{"compound": "MnN", "space_group": "P63mc", "method": "PBE", "magnetic moment [μB/atom]": 0.71}
{"compound": "delta′-Ti2N", "space_group": "I41/amd", "system": "+1.5% biaxial strain in the (001) plane, other dimensions held", "method": "PET-MAD-S 1.6 (machine-learned potential)", "energy relative to the unstrained cell [meV/atom]": 7.982, "mean in-plane stress, positive in tension [GPa]": 6.544}
{"compound": "Ba3In2O6 (barium indium oxide)", "space_group": "No. 139", "system": "+2.4% uniaxial deformation along [001]", "lab value": "unstrained Ba3In2O6 (I4/mmm): a = 4.192, c = 21.689 Å (diffraction)", "method": "PBEsol", "lattice constant a [Å]": 4.160, "lattice constant c [Å]": 22.04, "density [g/cm³]": 6.423, "mean distance to the nearest neighbour [Å]": 2.260, "shortest distance from In to its first shell of neighbours [Å]": 2.093, "longest distance from In to its first shell of neighbours [Å]": 2.124}
{"compound": "InGaO3 (indium gallium oxide)", "space_group": "No. 8", "method": "PBEsol", "lattice constant a [Å]": 12.20, "lattice constant b [Å]": 3.177, "lattice constant c [Å]": 6.423, "density [g/cm³]": 6.458, "mean distance to the nearest neighbour [Å]": 1.954, "β of the conventional cell [°]": 106.1}
{"compound": "Ga5AlN6", "space_group": "P3m1", "system": "+1.6% biaxial strain in the (0001) plane", "method": "PBEsol", "lattice constant a [Å]": 3.220, "lattice constant c [Å]": 15.34, "density [g/cm³]": 5.538, "mean distance to the nearest neighbour [Å]": 1.947, "shortest distance from N to its first shell of neighbours [Å]": 1.899, "longest distance from N to its first shell of neighbours [Å]": 1.962}
{"compound": "Ag-Cu-Pb compound Ag2CuPb", "space_group": "No. 31", "method": "r2SCAN", "remark": "doubtful", "lattice constant b [Å]": 5.413}
{"compound": "TaVN2 (tantalum vanadium nitride)", "space_group": "No. 44", "method": "BLYP", "remark": "doubtful", "density of states within about 0.2 eV of the Fermi level [states/eV per atom]": 0.103}
{"compound": "CoNbSe4 (cobalt niobium selenide)", "space_group": "No. 187", "method": "PBE", "remark": "doubtful: it includes the strain energy of another functional's geometry", "formation energy [eV/atom]": -0.48}
{"compound": "ideal β-cristobalite GeO2", "space_group": "Fd-3m", "method": "GLLB-SC", "electron effective mass [m_e]": 0.38}
{"compound": "ordered ZnTe0.25Se0.75", "space_group": "No. 215", "method": "LDA", "electron effective mass [m_e]": 0.06}
{"compound": "Y2Se2HI", "space_group": "Pmm2", "method": "PET-MAD-S 1.6 (machine-learned potential)", "bulk modulus [GPa]": 31}
{"compound": "Zr3S2Se4", "space_group": "No. 12", "method": "HSE06", "calculated band gap [eV]": 0.86}
{"compound": "ordered AlP0.75As0.25", "space_group": "No. 38", "method": "PBE+D3(BJ)", "calculated smallest direct gap [eV]": 1.461}
{"compound": "strontium iodide", "space_group": "No. 225", "system": "+1.5% biaxial strain parallel to (001)", "method": "GLLB-SC", "hole mass (harmonic mean over directions) [m_e]": 0.683}
{"compound": "Ge3Hf3N8", "space_group": "No. 146", "method": "PBE", "density [g/cm³]": 7.486, "mean distance to the nearest neighbour [Å]": 1.911, "lattice constant a [Å]": 10.13, "lattice constant c [Å]": 6.478, "mean distance from the Hf site to its 4 nearest neighbours [Å]": 2.044}
{"compound": "stannous oxide", "system": "two-dimensional crystal, uniaxially strained by -1.5% along a shortest lattice vector", "method": "PBEsol", "electron effective mass [m_e]": 0.94}
{"compound": "NbSSe", "system": "two-dimensional crystal, +1% equibiaxial in-plane strain", "method": "PBEsol", "remark": "without LO-TO splitting", "highest zone-center phonon [cm-1]": 365}
{"compound": "Al3Ge2 (aluminum germanide)", "space_group": "No. 127", "method": "PET-OMat-S (machine-learned potential)", "lowest optical phonon at the zone centre (negative if imaginary) [cm⁻¹]": 28.33}
{"compound": "LuGaO3 (lutetium gallium oxide)", "space_group": "No. 194", "system": "-2.4% uniaxial deformation along [1-100]", "method": "MACE-MPA-0+D3(BJ) (machine-learned potential)", "remark": "without LO-TO splitting", "highest zone-center phonon [cm-1]": 678}
{"compound": "VTaO4", "space_group": "Cmmm", "system": "at 10 GPa", "method": "MACE-MPA-0 (machine-learned potential)", "volume [Å³/atom]": 11.0}
{"compound": "VSn3S8 (vanadium tin sulfide)", "space_group": "No. 10", "system": "-2.4% uniaxial deformation along [010]", "method": "PBE+D3(BJ)", "longest distance from S to its first shell of neighbours [Å]": 2.607, "mean transverse strain [%]": 0.711}
{"compound": "CrTi4NbN6", "space_group": "P-3m1", "system": "+1% uniaxial strain along [0001], other dimensions held", "method": "PBEsol", "mean distance to the nearest neighbour [Å]": 2.100, "shortest distance from Cr to its first shell of neighbours [Å]": 2.057, "longest distance from Cr to its first shell of neighbours [Å]": 2.057}
{"compound": "lanthanum lutetium oxide", "space_group": "No. 12", "system": "+1% uniaxial deformation along [100]", "method": "PBEsol", "energy relative to the unstrained cell [meV/atom]": 0.414, "uniaxial stress, positive in tension [GPa]": 1.052}
{"compound": "potassium metal", "space_group": "No. 229", "lab value": "a = 5.32 Å (bcc, 293 K)", "method": "PBE", "remark": "doubtful", "lattice constant a [Å]": 5.237, "mean distance to the nearest neighbour [Å]": 4.536}
{"compound": "AlB5N6", "space_group": "P3m1", "system": "-2% uniaxial strain along [1-100]", "method": "HSE06@PBE", "calculated smallest direct gap [eV]": 5.900}
{"compound": "NaLi2F3", "space_group": "I4/mmm", "method": "HSE06@PBE", "calculated band gap [eV]": 9.49}
{"compound": "Co-Pd compound Co5Pd", "space_group": "No. 155", "system": "-3% uniaxial deformation along [1-100]", "method": "SevenNet-0 (machine-learned potential)", "volume [Å³/atom]": 11.7}
{"compound": "Sc-Ir-Cu-Al compound Sc4IrCuAl2", "space_group": "No. 166", "system": "+0.5% biaxial strain parallel to (0001)", "method": "PBE", "density of states within about 0.2 eV of the Fermi level [states/eV per atom]": 0.603, "energy relative to the unstrained cell [meV/atom]": 0.563, "mean in-plane stress, positive in tension [GPa]": 1.058}
{"compound": "Hf2ZrSnSe8 (hafnium zirconium tin selenide)", "space_group": "No. 121", "method": "PET-MAD-S 1.6 (machine-learned potential)", "volume [Å³/atom]": 24.3}
{"compound": "KZnP", "space_group": "P63/mmc", "system": "+1% biaxial strain in the (0001) plane", "method": "GW (G₀W₀@PBEsol)", "calculated smallest direct gap [eV]": 1.429}
{"compound": "PbZnSSe", "space_group": "P-6m2", "method": "LDA", "remark": "doubtful", "density of states within about 0.2 eV of the Fermi level [states/eV per atom]": 0.288}
{"compound": "YSc2InN4 (yttrium scandium indium nitride)", "space_group": "No. 119", "method": "PBE", "calculated smallest direct gap [eV]": 0.757}